First-principles data

Within rev-vdW-DF2, HfZrSeO₅ [Pm] (-1.5% strain applied along the [010] axis) is found to have a mean atomic volume of 13 A^3/atom.
In₃Al₂As₅ [R3̄m] was studied in PET-MAD-S 1.6 (machine-learned potential), where its mean atomic volume equals 21 A^3/atom.
Cu₂SrSnSe₄ [I4̄2m] (at 4 gigapascals) was studied in MS1, where its mean atomic volume equals 23 A^3/atom.
HfPd6Ag [Amm2] was studied in PET-OMat-S (machine-learned potential), where its mean atomic volume equals 16 A^3/atom.
Within DFT (PBEsol), Cu₃TaS₃Te [R3m] is found to have a mean atomic volume of 21 A^3/atom.
CaCu₂O₃ [Pmmn] (+0.5% (001) biaxial strain) was studied in MACE-MPA-0 (machine-learned potential), where its mean atomic volume equals 13 A^3/atom.
VPtAl [P63/mmc] was studied in DFT (r2SCAN), where its mean atomic volume equals 15 A^3/atom.
MgCu2SiSe4 [Pmn21] (-0.5% uniaxial strain along [010]) was studied in DFT (r2SCAN), where its mean atomic volume equals 22 A^3/atom. Experimentally, unstrained MgCu2SiSe4 (Pmn21) has a volume of 21.98 Å³/atom (293 K, diffraction).
Within DFT (r2SCAN), chalcostibite CuSbS2 [Pnma] (at 4.5 GPa) is found to have a mean atomic volume of 19 A^3/atom. When CuSbS2 (Pnma) at ambient pressure is measured, the volume is 20.69 Å³/atom (diffraction).
CoNiZnO₄ [Imma] was studied in PET-OMat-S (machine-learned potential), where its mean atomic volume equals 10 A^3/atom.
Within DFT (r2SCAN), Ag10Au2AlIn3 [Pmmm] is found to have a mean atomic volume of 18 A^3/atom.
Ti2FeN [R-3m] was studied in DFT (r2SCAN), where its mean atomic volume equals 12 A^3/atom.
LaZnSi [P6̄m2] was studied in HISS, where its mean atomic volume equals 23 A^3/atom.
Ta₂Se [P4/nmm] (-2% (001) biaxial strain) was studied in BEEF-vdW, where its mean atomic volume equals 19 A^3/atom. Experiment gives unstrained Ta2Se (P4/nmm) a volume of 18.67 Å³/atom (diffraction).
Within DFT-LDA, Sc2SeTe2 [R-3m] is found to have a mean atomic volume of 25 A^3/atom.
LaSb [P4/mmm] was studied in optB86b-vdW, where its mean atomic volume equals 30 A^3/atom. In experiments on LaSb (Fm-3m), the volume is 34.35 Å³/atom (diffraction).
Within rVV10, Au₂ClF₃ [P1̄] is found to have a mean atomic volume of 18 A^3/atom.
Within hybrid DFT (HSE06), Cu₃IrCd₈ [Pm3̄m] is found to have a mean atomic volume of 21 A^3/atom.
Y4Au4SiGe3 [Cm] (-2.4% biaxial strain in the (010) plane) was studied in MACE-MPA-0 (machine-learned potential), where its mean atomic volume equals 20 A^3/atom.
cubic double perovskite Ba₂ZnWO₆ was studied in DFT (PBEsol), where its mean atomic volume equals 13 A^3/atom. When it is measured, the volume is 13.37 Å³/atom (diffraction).
Within DFT (PBEsol), Al₄Zr₂C₅ [R3̄m] is found to have a mean atomic volume of 12 A^3/atom. Experiment gives Al4Zr2C5 (R3m) a volume of 11.86 Å³/atom (diffraction).
Sc2CoGa [P4/mmm] was studied in DFT-LDA, where its mean atomic volume equals 16 A^3/atom.
Sc₂S₃ [Fddd] (at 1 gigapascals) was studied in hybrid DFT (HSE06), where its mean atomic volume equals 21 A^3/atom.
Within Stillinger-Weber (force field), Cd3HgSe4 [R3m] is found to have a mean atomic volume of 28 A^3/atom.
Within rev-vdW-DF2, Zr₄S₅Se₂Te [P3m1] (at 6 gigapascals) is found to have a mean atomic volume of 21 A^3/atom.
Within DFT (PBEsol), Sn₂MgO₃ [Pmn2₁] is found to have a mean atomic volume of 19 A^3/atom.
SrO [Pm3̄m] (at 5 gigapascals) was studied in r²SCANh, where its mean atomic volume equals 14 A^3/atom. Experiment gives SrO (Fm-3m) at ambient pressure a volume of 17.19 Å³/atom (298 K, diffraction).
Cu2InGaSe4 [I-4] was studied in DFT-LDA, where its mean atomic volume equals 23 A^3/atom.
Mg₃Cd₃S₄Se₂ [P3m1] was studied in DFT (r2SCAN), where its mean atomic volume equals 25 A^3/atom.
MoPd4Ag [Pmmm] was studied in EAM (force field), where its mean atomic volume equals 16 A^3/atom.
Cu4AgAl5 [P4/mmm] (+1.2% uniaxial strain along [110]) was studied in DFT (PBEsol), where its mean atomic volume equals 14 A^3/atom.
Sr₂IrO₄ [P4/mmm] (-3% (100) biaxial strain) was studied in MACE-MPA-0 (machine-learned potential), where its mean atomic volume equals 16 A^3/atom. In the lab, unstrained Sr2IrO4 (I41/acd) shows a volume of 13.89 Å³/atom (diffraction).